Simulation summary

DFT (r2SCAN) predicts that Al4 C4 Zr1 (#160) has a bulk modulus of 183 GPa.
hybrid DFT (HSE06) gives rock-salt SrSe (Fm-3m) a calculated band gap of 3.06 eV. In experiments on SrSe (Fm-3m), the band gap is 3.81 eV (single crystal, optical spectra).
DFT (r2SCAN) predicts that Sc4Rh7Al6 (Im-3m) has a volume of 15.9 Å³/atom.
the RPA on formation and cohesion (on PBEsol's orbitals) predicts that Ga3 Sr2 (#63) has a formation energy by the RPA of -0.49 eV per atom and a cohesive energy by the RPA of 2.68 eV per atom.
hybrid DFT (HSE06) predicts that MgCr2HfN4 (P2/m) has an energy of formation of -1.16 eV/atom.
DFT (r2SCAN) predicts that Co1 Ni5 Pt1 (#8) has a volume of 11.3 Å³/atom.
DD-r2SCANH with spin-orbit coupling predicts that Br1 Cl1 Pt1 (#2) has a calculated band gap of 2.47 eV.
DFT (r2SCAN) predicts that As1 Ba2 Mn3 P3 (#44) has a density of 4.95 g/cm³, an energy above competing phases of 13 meV/atom and a cohesive energy of 4.00 eV/atom.
r2SCAN+U gives Cu1 F8 Mn2 Na1 (#2) an energy of formation of -2.66 eV/atom.
DFT (r2SCAN) predicts that Ge1 Ru4 Si1 Ti2 (#123) has a net moment of 0.00 μB/atom.
hybrid DFT (HSE06) gives Cu5 Lu1 S4 (#13) a calculated least direct gap of 2.34 eV, a density of 6.07 g/cm³ and an energy above competing phases of 18 meV/atom. When Cu5 Lu1 S4 (hexagonal Cu5RTe4 type) is measured, the density is 5.6 g/cm³ (X-ray density).
DFT (PBE) gives MgZn2-type ZrMn2 an energy of formation of -0.17 eV/atom. Measurements on it find a formation enthalpy of -74.1 kJ/mol, or -0.256 eV/atom (powder, high-temperature direct synthesis calorimetry).
r2SCAN+rVV10 predicts that C8 O2 Ta9 (#166) has a volume of 11.3 Å³/atom.
DFT (r2SCAN) gives Fe1 Si1 U2 (#140) an energy of formation of -0.21 eV/atom.
hybrid DFT (HSE06) predicts that F6 Rb2 Zr1 (#164) has an energy of formation of -3.55 eV/atom.
DFT (PBE) predicts that C1 Si3 Ta3 W2 (#193) has a net moment of 0.00 μB/atom.
rev-vdW-DF2 predicts that AsBrCl4 (P-43m) has an energy of formation of -0.50 eV/atom.
DFT (r2SCAN) gives Al1 Cu1 Se4 Zn2 (#82) an electronic permittivity by r2SCAN of 6.71.
DFT (r2SCAN) predicts that La1 N1 Ta8 (#139) has a shear modulus of 60 GPa and a Young's modulus of 163 GPa.
r2SCAN+rVV10 predicts that Cl1 H2 Lu1 O2 (#11) has a net moment of 0.00 μB/atom.
r2SCAN+rVV10 gives Eu1 H1 I1 (#129) a largest atomic moment of 6.71 μB, a magnetisation of 1.11 T and a lead of parallel spins over the best other order of 1 meV per magnetic atom.
r2SCAN+rVV10 predicts that O6 Os1 Rb1 Ta1 (#74) has a density of 6.78 g/cm³, an energy above competing phases of 23 meV/atom, a cohesive energy of 5.98 eV/atom and a states at Fermi level of 0.45 per eV per atom.
DFT (r2SCAN) gives Ca2 Ir1 Li1 (#225) a calculated band gap of 0.00 eV.
DFT (r2SCAN) gives EuSb2O4I (P4/mmm) an energy of formation of -1.84 eV/atom.
r2SCAN+U gives Ag1 F16 Mo2 Zn1 (#87) a net moment of 0.05 μB/atom.
DFT (PBE) predicts that Au1 Zr1 (#221) has an energy of formation of -0.48 eV/atom.
DFT (r2SCAN) predicts that Ca2 Co1 O6 Ru1 (#14) has an energy of formation of -2.09 eV/atom.
hybrid DFT (HSE06) predicts that AgF (P63/mmc) has a calculated least direct gap of 1.82 eV. As measured, AgF (Fm-3m) has a smallest direct gap of 4.63 eV (single crystal, direct transition at zone centre).
DFT (PBE) gives P1 Rb1 S4 Sr1 (#4) a calculated least direct gap of 2.71 eV.
r2SCAN+rVV10 predicts that Hf1 Nb1 Te1 (#129) has a density of 9.55 g/cm³, a cohesive energy of 5.87 eV/atom and a states at Fermi level of 0.723 per eV per atom.
DFT (r2SCAN) gives Gd2Ti2O7 pyrochlore an energy of formation of -3.59 eV/atom. When Gd2Ti2O7 (Fd-3m) is measured, the formation enthalpy is -3823 kJ/mol, or -3.602 eV/atom (high-temperature oxide melt solution calorimetry).
DFT (r2SCAN) predicts that BaCu2Se2 (Pnma) has an electronic permittivity by r2SCAN of 9.00.